With r2SCAN, we obtain for CaF2-type nickel disilicide an elastic constant C44 of 89.01 GPa.
Calculations on MgNb₂O₆ (magnesium niobate) (P4₂/mnm) with MACE-MPA-0 (machine-learned potential) yield a V/N of 11.9 Å^3/atom. As measured, MgNb2O6 (Pbcn) has a volume of 11.31 Å³/atom (diffraction).
With PBE, we obtain for the In-Sn compound InSn₅ (F222) (-1% isotropic strain within the (001) plane) a V/N of 28.0 Å^3/atom.
Calculations on zinc-blende GaAs (F-43m) with PET-OMat-S (machine-learned potential) yield a V/N of 23.8 Å^3/atom. Experiment gives GaAs (F-43m) a volume of 22.59 Å³/atom (diffraction).
Calculations on ScGaN₂ (scandium gallium nitride) (P3m1) with MACE-MPA-0 (machine-learned potential) yield an isotropic shear modulus μ (Hill approximation) of 42.81 GPa, a Young's modulus (Voigt–Reuss–Hill average) of 113.1 GPa, an elastic constant C11 of 170.4 GPa, an elastic constant C12 of 71.96 GPa, an elastic constant C13 of 72.98 GPa and an elastic constant C33 of 170.3 GPa.
With PET-OMat-S (machine-learned potential), we obtain for the Mn-Pd-Ni compound MnPd₆Ni₅ (P4/mmm) a heat of formation of -0.02 eV per atom.
Calculations on ScLuTa2O8 (Imm2) with LDA yield a calculated band gap of 3.06 eV.
With PBEsol, we obtain for Pt2GeSi (Pmc21) (+2.4% uniaxial strain along [001], other dimensions held) a mean density of states in a window of roughly ±0.2 eV centred on EF of 0.239 states/eV per atom, an energy relative to the unstrained structure of 6.594 meV atom⁻¹ and a uniaxial stress (+ tensile, − compressive) of 5.571 GPa.
With SevenNet-l3i5 (machine-learned potential), we obtain for Ge₂Rh₃Se₂ (R-3m) (remark: without LO-TO splitting) a top zone-centre optical mode of 278 cm⁻¹.
With PBEsol, we obtain for Al3PAs2 (P3m1) (+1.5% biaxial strain in the (11-20) plane, other dimensions held) a hole effective mass (harmonic mean over directions) of 0.266 m_0.
Calculations on GeSnC2 (R3m) (+1.6% uniaxial strain along [0001]) with PBE yield an a-axis length of 3.419 Å, a unit cell dimension c of 17.82 Å, a calculated density of 5.947 g/cc, an avg. NN distance rNN of 1.846 Å, a shortest bond length from Ge to its first coordination sphere of 2.103 Å and a longest Ge bond length in the first coordination shell of 2.103 Å.
With PBE, we obtain for GaC (gallium carbide) (P6₃/mmc) (remark: doubtful) a lowest Γ-point phonon frequency excluding acoustic modes (imaginary reported as negative) of -110.9 cm⁻¹.
With PBEsol, we obtain for Ni3Co3Al2 (P-6m2) a magnetic moment per atom of 0.57 Bohr magnetons per atom.
With r2SCAN, we obtain for NbW2Mo (Pm) (+1.5% uniaxial strain along [100]) an a-axis length of 2.805 Å, a b of 4.489 Å, a unit cell dimension c of 5.286 Å, a calculated density of 14.11 g/cc, an avg. NN distance rNN of 2.749 Å and a shortest bond length from Mo to its first coordination sphere of 2.748 Å.
With PBE, we obtain for MgLaScO₄ (magnesium lanthanum scandium oxide) (I4mm) (fixed MgLaLuO₄ cell) (remark: doubtful) a hole effective mass (harmonic mean over directions) of 2.268 m_0.
With PET-OMat-S (machine-learned potential), we obtain for Ni3Si2 (P-6m2) a heat of formation of -0.44 eV per atom. In the lab, Ni3Si2 (orthorhombic, Cmc21) shows a formation enthalpy of -224 kJ/mol (298 K).
Calculations on HfZr₃O₈ (hafnium zirconium oxide) (P-4m2) (-4.5% isotropic strain within the (001) plane) with PBE (remark: doubtful) yield a hole effective mass (harmonic mean over directions) of 1.181 m_0.
Calculations on cubic strontium fluoride (-0.8% isotropic strain within the (110) plane) with PBEsol yield a calculated band gap of 6.86 eV.
Calculations on Ag (silver) with PET-OMat-S (machine-learned potential) yield a V/N of 17.9 Å^3/atom. As measured, it has a volume of 17.05 Å³/atom (293 K, diffraction).
With PBEsol, we obtain for CMoSi (I4mm) a lowest Γ-point phonon frequency excluding acoustic modes (imaginary reported as negative) of 122.2 cm⁻¹.
Calculations on SrGaGeH (P3m1) (-2% biaxial strain in the (10-10) plane) with PBE yield an energy relative to the unstrained structure of 5.747 meV atom⁻¹ and an average of the two in-plane principal stresses (tension taken as positive) of -2.118 GPa.
Calculations on In (Im-3m) with LDA yield a mean density of states in a window of roughly ±0.2 eV centred on EF of 0.438 states/eV per atom, a mean Fermi velocity ⟨vF⟩ of 15.77 10⁵ m/s, an elastic constant C11 of 50.55 GPa, an elastic constant C12 of 54.11 GPa and an elastic constant C44 of 13.16 GPa.
With r2SCAN, we obtain for GeMo₂Si₇W₂ (P4mm) a V/N of 13.6 Å^3/atom.
Calculations on Hf₂WPtSi₄ (hafnium tungsten platinum silicide) (Pm) with PET-OMat-S (machine-learned potential) yield a heat of formation of -0.46 eV per atom.